First-principles data

| crystal | symmetry | case | method | remark | result | experiment |
|---|---|---|---|---|---|---|
| La3Pt3As4 | I-43d | - | MS2 | - | density of electronic states g(E) within roughly 0.4 eV on either side of the Fermi level 0.774 states/eV per atom | - |
| HgMoTa2 | Fm-3m, cubic | - | r2SCAN | - | lowest Γ-point phonon frequency excluding acoustic modes (imaginary reported as negative) 118.9 cm^-1 | - |
| MgCu2-type Al2Sr | Fd-3m, cubic | - | PBEsol | - | lowest Γ-point phonon frequency excluding acoustic modes (imaginary reported as negative) 131.2 cm^-1 | - |
| GeSiCSn | P3m1, trigonal | under uniaxial strain of -2.4% in the [11-20] direction | LDA | - | calculated band-gap energy 0.00 eV | - |
| HfZrO4 | Pc | -1.5% biaxial strain in the (001) plane | GW (G0W0@PBEsol) | - | calculated smallest valence-to-conduction band gap at the same k-point 5.858 eV | - |
| SnSi5C6 | P3m1, trigonal | -1.2% biaxial strain parallel to (0001) | GLLB-SC | - | directionally averaged hole effective mass (harmonic mean) 0.601 m_0 | - |
| LiAu | P6_3/mmc, hexagonal | - | PBE | without LO-TO splitting | highest phonon wavenumber at q = 0 (without LO–TO splitting) 333 cm^-1 | - |
| ZnHgCdSe3 | P3m1, trigonal | - | PBE+D3(BJ) | - | average volume per atom 27.6 Å³/atom | - |
| TaSbO5 | Pm, monoclinic | - | HSE06@PBE | - | calculated band-gap energy 2.72 eV | - |
| ordered Mg0.75Zn0.25O | R-3m, rhombohedral | under uniaxial strain of -1% in the [11-20] direction | MACE-MPA-0 (machine-learned potential) | - | energy difference ΔE with respect to the unstrained lattice 0.781 meV per atom; uniaxial tensile stress (negative in compression) -2.582 GPa | - |
| ScTeCl | - | sheet | PBE | - | EA 4.92 eV | - |
| ordered W0.25Mo0.75S0.25Se1.75 | - | nanosheet, under an in-plane biaxial strain of -1% | PBE | doubtful | IP 5.35 eV | - |
| perovskite-type RbNbO3 | Amm2 | - | GW (G0W0@PBEsol) | - | calculated band-gap energy 3.91 eV | - |
| anatase HfO2 | I41/amd | - | PBEsol | - | static dielectric constant ε0 12.8 | HfO2 (phase not stated): static permittivity 24 |
| Ta2W | P-3m1, trigonal | - | LDA | - | density of electronic states g(E) within roughly 0.2 eV on either side of the Fermi level 0.934 states/eV per atom; mean Fermi speed 5.032 10⁵ m/s | - |
| VPtTe4 | C2/m | - | vdW-DF2 | - | magnetization M 0.26 μB per atom | - |
| Cr2GaC MAX phase | P63/mmc | +3% uniaxial strain along [1-100], other dimensions held | PW91 | - | density of electronic states g(E) within roughly 0.2 eV on either side of the Fermi level 0.906 states/eV per atom | - |
| Al3Ga3NP5 | Cm, monoclinic | under uniaxial strain of +1% in the [010] direction | PBE | - | distance from Ga to its farthest first-shell neighbor 2.426 angstrom; average transverse strain -0.221 % | - |
| GaLuO3 | I4/mcm, tetragonal | - | HSE06@PBE | - | calculated band-gap energy 5.31 eV | - |
| Sn6Cr2Hf3 | Pmmn, orthorhombic | - | PBE | - | lattice parameter a 5.868 angstrom; b-axis length 8.603 angstrom; lattice constant c 9.347 angstrom | - |
| Nb2Li2O3Te3 | R3, rhombohedral | - | r2SCAN | doubtful: it includes the strain energy of another functional's geometry | ΔHf -1.35 eV/atom | - |
| C15 Al2Sc | - | - | rSCAN | - | density of electronic states g(E) within roughly 0.2 eV on either side of the Fermi level 0.553 states/eV per atom | - |
| CsKH6SnO6 | R3, rhombohedral | +3% biaxial strain parallel to (0001) | r2SCAN | - | calculated band-gap energy 4.25 eV | - |
| corundum-type Mg4Ta2O9 | P-3c1 | -2.4% biaxial strain in the (11-20) plane | PBEsol | doubtful | directionally averaged hole effective mass (harmonic mean) 1.214 m_0 | - |
| NiCoIrMo | Pmmm, orthorhombic | shear strain of +1.5% between the [100] and [001] directions | PBE | - | density of electronic states g(E) within roughly 0.2 eV on either side of the Fermi level 1.094 states/eV per atom; mean Fermi speed 2.430 10⁵ m/s | - |
| BeCo2Si | Fm-3m | - | PBEsol | - | theoretical density 6.886 g/cm3; mean nearest-neighbour distance 2.298 angstrom; lattice parameter a 5.307 angstrom; avg. NN distance at the Be site (8 neighbors) 2.298 angstrom | - |
| PbHgSSe | P3m1 | at 2 GPa | SevenNet-l3i5 (machine-learned potential) | - | average volume per atom 32.0 Å³/atom | - |
| Al2GaSc4N7 | R3m, rhombohedral | - | PET-OMat-S+D3(BJ) (machine-learned potential) | - | GH 133.4 GPa; Hill-averaged Young's modulus 332.8 GPa; C11 431.6 GPa; C12 130.8 GPa; C13 100.3 GPa; C33 447.9 GPa | - |
| ordered Ge0.25Si0.75 | Pmc2_1, orthorhombic | - | PET-MAD-S 1.6 (machine-learned potential) | without LO-TO splitting | highest phonon wavenumber at q = 0 (without LO–TO splitting) 488 cm^-1 | Ge0.25Si0.75 (diamond-type random alloy, Fd-3m): highest zone-centre phonon 502 cm⁻¹ (film, 300 K, Raman scattering) |
| SiO2 | I41/amd | - | HSE06 | - | calculated band-gap energy 8.10 eV | SiO2 (amorphous, fused silica): band gap 9.0 eV (298 K) |
| FeMn | P4/nmm, tetragonal | - | LDA | - | calculated band-gap energy 0.00 eV | - |
| κ-AlFe3C | - | - | rev-vdW-DF2 | - | density of electronic states g(E) within roughly 0.2 eV on either side of the Fermi level 1.003 states/eV per atom; spin polarisation of the electronic states near the Fermi level -53.72 %; maximum local spin moment 1.065 μB | - |